La2AuGe [Fm-3m] was studied in DFT (r2SCAN), where its volume equals 26.9 Å³/atom. Within optB88-vdW, Sr<sub>4</sub>Pd<sub>4</sub>Sb<sub>3</sub>As [Imm2] is found to have a volume of 27.1 Å³/atom. Within PET-MAD-S 1.6 (machine-learned potential), Al<sub>2</sub>B<sub>3</sub>As<sub>3</sub>Sb<sub>2</sub> [Imm2] (at 16 GPa) is found to have a volume of 16.6 Å³/atom. lutetium(III) phosphate (LuPO<sub>4</sub>) [P4/nbm] was studied in DFT (r2SCAN), where its volume equals 10.4 Å³/atom. Measurements on LuPO4 (I41/amd) find a volume of 11.44 Å³/atom (298 K, diffraction).